Computed values

formula  symmetry  system  theory  remark  result  experiment
Nb3Mo2Ru  -  (010) surface slab, about 14 Å thick ({110} on the underlying cubic axes), with Pt for the outermost Ru  r2SCAN  -  work function 4.43 eV  -
barium indate (Ba2In2O5)  No. 123  -  HSE06  -  computed widest gap near the Fermi level 1.510 eV; computed gap between filled and empty levels 1.510 eV  Ba2In2O5 (Ima2): optical gap 2.94 eV (at an unstated temperature, by diffuse reflectance spectroscopy, on a polycrystal)
RuZnCd5  No. 71  -  HSE06  -  formation energy 0.04 eV per atom  -
Hf2InTe4  No. 10  In_Hf[0] (site 2 of 2), 28-atom cell  BLYP  -  density of states within about 0.4 eV of the Fermi level 0.348 states/eV per atom  -
EuHg3  -  (0001) surface slab, about 8 Å thick, with Y for the outermost Eu  PBEsol  doubtful  density of states within about 0.2 eV of the Fermi level 1.218 states/eV per atom  -
HfNb5B4  No. 83  -  HSE06  -  formation energy -0.71 eV per atom  -
beta′-Mg9Si5  -  Co_Mg (4-fold site), 1 in 18  HSE06  -  density of states within about 0.4 eV of the Fermi level 0.199 states/eV per atom  -
NbMoN(100) slab  No. 129  6.1 Å film  PBEsol  -  work function 3.79 eV  -
Ag2GeTe3(010) slab  No. 36  3.8 Å film  PBEsol  -  ionization energy 5.00 eV  -
In2Al2PAs3  No. 35  -  GW (G₀W₀@r²SCAN)  -  computed band gap 1.82 eV  -
magnesium tetraboride (MgB4)  No. 62  P_Mg, 1 in 8  r2SCAN  -  lattice constant a 5.458 Å; lattice constant b 4.374 Å; lattice constant c 7.506 Å; mean distance from the doped site to its 5 nearest neighbours 2.349 Å; change in volume per atom 0.896 %  -
AgHg2AlTe4  I-42m  -  PBEsol  -  formation energy -0.22 eV per atom  -
Ru3Pt2Ag(010) slab  No. 8  5.4 Å film  PBEsol  -  surface energy 2.46 J/m²  -
BaCaBiBr  No. 166  -  PBEsol  -  elastic Debye temperature 157.3 K  -
MgCd2SSe2  Immm  (001) surface, 11.7 Å film  PET-OMat-S (machine-learned potential)  -  surface energy 0.41 J/m²  -
Ba2LiAg3Ge4  P-4m2  -  SCAN  -  density of states within about 0.4 eV of the Fermi level 0.495 states/eV per atom  -
Ta2Nb3C4  No. 12  Nb_Ta[0], 27-atom cell  r2SCAN  -  density of states within about 0.4 eV of the Fermi level 0.315 states/eV per atom  -
BiSeCl  Pnma  -  GW (G₀W₀@PBE)  -  computed band gap 2.42 eV  -
pentatitanium trisilicide (Ti5Si3)  No. 140  C_i[0], 32-atom cell, Si-rich  LDA  doubtful: it includes the strain energy of another functional's geometry  formation energy -0.03 eV  -
ScGeTaO6  No. 102  Pb_Sc, 1 in 4  LDA  doubtful  net spin moment of the cell 0.499 μB; largest spin moment on one atom 0.139 μB  -
PtCuAl(110) slab  No. 216  4.1 Å film  PBEsol  -  density of states within about 0.2 eV of the Fermi level 0.392 states/eV per atom  -
BaYCuNiO5  No. 99  -  PBEsol+DMFT  -  largest lasting moment of a d shell in the paramagnet 1.029 μB; largest instantaneous moment of a d shell 1.530 μB  -
Na2AgAsS4  No. 82  -  r²SCAN+rVV10  -  computed band gap 1.59 eV  -
Mg2LaAu4Zn(10-10) slab  No. 166  6.5 Å film  PBEsol  -  work function 3.59 eV  -